DFT results

Task: estimate the PBEsol result for ordered Mg₀.₂Zn₀.₈S₀.₈Te₀.₂ [R3m, rhombohedral].
Answer: V/N 21.5 Å^3/atom

Q: What does HISS give for stannite SnHgCu₂S₄?
A: The V/N is 21.3 Å^3/atom.

Q: What does PET-OMat-S (machine-learned potential) give for the V-Mo compound V₃Mo₂ [R-3m, rhombohedral] (at 12 GPa)?
A: The V/N is 13.6 Å^3/atom.

Task: estimate the LDA result for Bi₃AsS₂Se₄ [Cm, monoclinic].
Answer: V/N 25.0 Å^3/atom

Q: What does MACE-MPA-0 (machine-learned potential) give for NbRuB (niobium ruthenium boride) [P-62m, hexagonal]?
A: The V/N is 12.3 Å^3/atom.

Q: What does PBEsol give for B-Ta₂O₅ (at 6 GPa)?
A: The V/N is 11.4 Å^3/atom.
As measured, Ta2O5 (Pmmm) at ambient pressure has a volume of 12.73 Å³/atom (diffraction).

Q: What does HSE06 give for Co2PdSn4 [R-3m]?
A: The V/N is 18.6 Å^3/atom.

Task: estimate the SevenNet-0 (machine-learned potential) result for Sc₂B₂O₄SeS [Cm, monoclinic].
Answer: V/N 17.0 Å^3/atom

Q: What does PBEsol give for AgAlTe₂ (silver aluminum telluride) [P-4m2, tetragonal]?
A: The V/N is 30.0 Å^3/atom.
In experiments on AgAlTe2 (I-42d), the volume is 29.31 Å³/atom (diffraction).

Task: estimate the PBEsol result for Ca2SSe [P4/mmm] (+1.5% biaxial strain in the (001) plane).
Answer: V/N 24.4 Å^3/atom

Q: What does HSE06 give for the Mg-La compound Mg₃La [Pm-3m, cubic]?
A: The V/N is 28.4 Å^3/atom.
In the lab, Mg3La (Fm-3m) shows a volume of 26.16 Å³/atom (diffraction).

Task: estimate the PET-OMAD-S (machine-learned potential) result for the Y-Sc-Al compound Y₂ScAl₆ [P6/mmm, hexagonal].
Answer: V/N 19.6 Å^3/atom

Q: What does vdW-DF3-opt2 give for SrO2 [Immm] (at 5 GPa)?
A: The V/N is 14.3 Å^3/atom.
In experiments on SrO2 (I4/mmm) at ambient pressure, the volume is 13.76 Å³/atom (diffraction).

Q: What does PBEsol give for ordered Ba₀.₅Sr₀.₅Cl₂ [P4/mmm, tetragonal] (1 + 1 superlattice)?
A: The V/N is 29.5 Å^3/atom.

Q: What does PBEsol give for Ga2AlN3 [I-4m2] (-0.75% biaxial strain in the (110) plane)?
A: The V/N is 11.0 Å^3/atom.

Task: estimate the r2SCAN+SOC result for AuZn5 [P-62m] (at 2.5 GPa).
Answer: V/N 14.2 Å^3/atom

Q: What does vdW-DF3-opt2 give for InGaZnO₄ (indium gallium zinc oxide) [R3m, rhombohedral] (-3% biaxial strain in the (0001) plane)?
A: The V/N is 11.5 Å^3/atom.

Q: What does optPBE-vdW give for Mn2CdSi [P4/mmm]?
A: The V/N is 14.2 Å^3/atom.

Q: What does r2SCAN+rVV10 give for ordered K₀.₅Rb₀.₅IO₃ [Pm, monoclinic]?
A: The V/N is 17.6 Å^3/atom.

Task: estimate the PBEsol result for Ba2N2F [C2/c] (-2% biaxial strain in the (001) plane).
Answer: V/N 18.6 Å^3/atom

Q: What does PBEsol give for SrAg₂PtGe (strontium silver platinum germanide) [I4mm, tetragonal]?
A: The V/N is 20.6 Å^3/atom.

Task: estimate the r2SCAN+rVV10 result for FePS [P2₁/c, monoclinic].
Answer: V/N 12.9 Å^3/atom

Q: What does PBEsol give for MoNb4N5 [P-6m2]?
A: The V/N is 10.5 Å^3/atom.

Q: What does HSE06 give for the Mg-Zr compound MgZr₃ [I4/mmm, tetragonal] (-1.5% biaxial strain in the (001) plane)?
A: The V/N is 22.0 Å^3/atom.